DFT results

* ScInPbCl₆ in No. 149, keeping the ScInPbBr₆ lattice: DFT-PBEsol average nearest-neighbor distance ⟨d_NN⟩ 2.655 angstrom, mean Cl-site bond distance (CN = 3) 2.933 angstrom
* NpFe₂ in No. 227: DFT-PBEsol V/N 13.1 A^3/atom [expt.: volume = 15.19 Å³/atom (diffraction)]
* SrMg₂Au₂Pb₂ in No. 166, keeping the SrMg₂Au₂Sn₂ lattice: optB88-vdW near-Fermi-level density of states (DOS, window half-width ≈ 0.2 eV) 0.308 states/eV per atom
* FeRhPd in No. 129: MACE-MPA-0 (machine-learned potential) (remark: without LO-TO splitting) highest-frequency Γ mode without LO–TO splitting 233 cm-1
* Co₅PdCu₂ in No. 160: DFT-PBEsol V/N 11.3 A^3/atom
* CsRbBr₂Cl₄ in No. 166: DFT (r2SCAN) (remark: doubtful) harmonic mean of the directional hole effective masses 2.196 m₀
* HgZn4S2Te3 in Cm, -0.75% biaxial strain in the (001) plane: hybrid DFT (HSE06) a 13.79 angstrom, unit-cell edge length b 4.184 angstrom, unit cell dimension c 10.27 angstrom, theoretical density 5.803 g/cm3, average nearest-neighbor distance ⟨d_NN⟩ 2.455 angstrom, minimum distance from Te to its nearest neighbors 2.624 angstrom
* In₇AlSb₈ in No. 25: DFT (r2SCAN) (remark: doubtful: the cell's symmetry or starting geometry may have kept it from a lower structure) near-Fermi-level density of states (DOS, window half-width ≈ 0.4 eV) 0.408 states/eV per atom